Computed values

monoclinic Cu-In-Sn compound CuIn2Sn2 (C2/c, monoclinic), +0.5% equibiaxial strain in (100) by SevenNet-l3i5 (machine-learned potential) => ΔE vs. the undeformed cell 0.163 meV atom⁻¹, mean in-plane stress σ∥ (positive = tensile) 0.213 GPa
4H-CSi (P6_3mc, hexagonal), +1.5% equibiaxial strain in (0001) by PBEsol+D3 => atomic volume 10.6 Å³/atom [experimental value: unstrained CSi (R3m): volume 10.36 Å³/atom (diffraction)]
cubic tungsten selenide WSe3 (Pm-3m, cubic) by PBEsol => density 5.979 g/cm³, mean NN distance 2.444 angstrom, cell parameter a 4.889 angstrom, average nearest-neighbor distance at the 2-coordinate Se site 2.444 angstrom
fluorite-type PtGa2 (Fm-3m) by optB86b-vdW => elastic stiffness constant C44 25.36 GPa, VRH Poisson's ratio 0.419, polycrystalline longitudinal sound velocity 3.721 km s⁻¹, shear sound speed (polycrystalline) 1.391 km s⁻¹, Debye temperature from elastic constants 180.4 K
ZrTiGe2 (Amm2), +1.5% uniaxial strain along [100] by AM05 => N(E) within ~0.2 eV of EF 0.499 states/eV per atom
rhombohedral ordered PdSe0.75S1.25 (R3, rhombohedral) by PW91 => N(E) within ~0.4 eV of EF 0.579 states/eV per atom
GeO, sheet by PBE => E_vac − E_VBM 5.59 eV
In3BP4 (P-43m) by PBE => heat of formation -0.07 eV atom⁻¹
cubic ordered Ba0.5Sr0.5HfO3 (Fm-3m, cubic) by LDA => computed electronic band gap 3.60 eV
SrAl2SnO6 (R32) by PBEsol => density 5.687 g/cm³, mean NN distance 1.962 angstrom, cell parameter a 5.264 angstrom, c 13.01 angstrom, average nearest-neighbor distance at the 3-coordinate Sn site 2.049 angstrom
scrutinyite-type O2Sn by PET-OMat-S (machine-learned potential) => bulk modulus B0 167 GPa [experimental value: bulk modulus 208 GPa (powder, X-ray diffraction in a diamond anvil cell)]
tetragonal ordered Sc0.25Ga0.25Al0.5N (P4mm, tetragonal) by WC => hole effective mass (harmonic mean over directions) 0.311 m0
trigonal CuSbSe2 (P3m1, trigonal) by PBEsol (remark: doubtful) => density 5.683 g/cm³, cell parameter a 3.984 angstrom
trigonal yttrium aluminum silicide YAl2Si2 (P-3m1, trigonal) by PBE => atomic volume 20.1 Å³/atom [experimental value: volume 20.06 Å³/atom (diffraction)]
tetragonal Cu2FP (P-4m2, tetragonal) by PW91 => N(E) within ~0.2 eV of EF 0.251 states/eV per atom, Fermi velocity averaged over the Fermi surface 6.617 10⁵ m/s
rock-salt CGe (Fm-3m, cubic) by LDA => computed electronic band gap 0.00 eV
hexagonal ordered Pt2Ge0.5Si0.5 (P-6m2, hexagonal) by RPBE => N(E) within ~0.2 eV of EF 0.445 states/eV per atom
tetragonal manganese zinc telluride MnZnTe2 (P-4m2, tetragonal) by MACE-MPA-0 (machine-learned potential) (remark: not the ground state) => atomic volume 31.3 Å³/atom
monoclinic Pb-In compound PbIn9 (C2, monoclinic) by r2SCAN => heat of formation 0.00 eV atom⁻¹
CdGe2I6 (P-3m1), +3% biaxial strain in the (0001) plane by GLLB-SC (remark: doubtful) => average electron effective mass 0.35 m0
tetragonal HgSeTe2Zn2 (I-4m2, tetragonal) by MACE-MPA-0 (machine-learned potential) => atomic volume 30.0 Å³/atom
CsAgO (Cmcm) by PBEsol => shear sound speed (polycrystalline) 0.933 km s⁻¹, Debye temperature from elastic constants 102.3 K
K2NaCl3 (I4/mmm), -3% biaxial strain in the (001) plane, other dimensions held by vdW-DF-cx => average electron effective mass 0.44 m0
monoclinic ordered Ga0.75Al0.125In0.125P (Pm, monoclinic), -1.6% uniaxial strain parallel to [010] by HSE06@PBE => computed smallest direct gap 2.098 eV
orthorhombic NiGe (Pnma), -1% uniaxial strain along [010] by LDA => atomic volume 12.6 Å³/atom [experimental value: unstrained NiGe (Pnma): volume 13.40 Å³/atom (diffraction)]
rhombohedral Rh-Co compound RhCo (R-3m, rhombohedral) by MS2 (remark: doubtful: it includes the strain energy of another functional's geometry) => heat of formation 0.10 eV atom⁻¹
NaBiTi2O6 (P4/mmm) by rSCAN (remark: doubtful: it includes the strain energy of another functional's geometry) => heat of formation -2.58 eV atom⁻¹
orthorhombic Mn-Fe-Pt compound MnFe2Pt (Pmm2, orthorhombic) by PBE => longest Fe–neighbour distance in the first coordination sphere 3.100 angstrom
In2GaPAs2 (Imm2) by PBE => Debye temperature from elastic constants 273.7 K
tetragonal Ag-In compound AgIn (P4/mmm, tetragonal) by PET-OMat-S (machine-learned potential) => atomic volume 21.0 Å³/atom
Hf2SSe3 (P3m1) by LDA => computed smallest direct gap 1.112 eV [experimental value: Hf2SSe3 (alloy, P-3m1): band gap 1.35 eV (300 K, optical absorption edge)]
chalcopyrite As2SnZn by r2SCAN => atomic volume 25.2 Å³/atom [experimental value: volume 25.04 Å³/atom (diffraction)]